With DFT (PBEsol), we obtain for CoPdNiSi6 (space group Imm2) (uniaxially strained by -1.6% along [010]) a volume per atom of 14 Å³/atom.

With DFT (PBEsol), we obtain for hexagonal BaCl2 (uniaxially strained by -0.5% along [11-20]) a volume per atom of 28 Å³/atom. Experiment gives unstrained BaCl2 (Fm-3m) a volume of 32.95 Å³/atom (diffraction).